Lattice constant c, by material and method

rutile-type SiO2. Calculations give 2.693 Å with DFT (PBE), 2.673 Å with DFT-LDA, 2.683 Å with DFT (PBEsol), 2.673 Å with r2SCAN meta-GGA and 2.662 Å with HSE06 hybrid DFT. Experiment gives 2.666 Å (stishovite, 296 K, X-ray diffraction) and 2.665 Å (powder).

TiCu (P4/nmm). Calculations give 5.78 Å with DFT-LDA. Experiment gives 5.92 Å (B11), 5.9 Å (γ, B11), 5.89 Å (γ, B11) and 5.919 Å (γ, B11).

Rb2KInF6 (I4/m). Calculations give 9.313 Å with HSE06 hybrid DFT and 9.262 Å with r2SCAN meta-GGA. Measurements give 9.101 Å (270 K, diffraction).

CaZn2Sb2 (P-3m1). Calculations give 7.475 Å with DFT (PBE), 7.468 Å with r2SCAN meta-GGA, 7.242 Å with DFT-LDA and 7.341 Å with DFT (PBEsol). In the lab it is 7.449 Å (trigonal CaAl2Si2 type, 173 K, single crystal x-ray diffraction) and 7.464 Å (diffraction).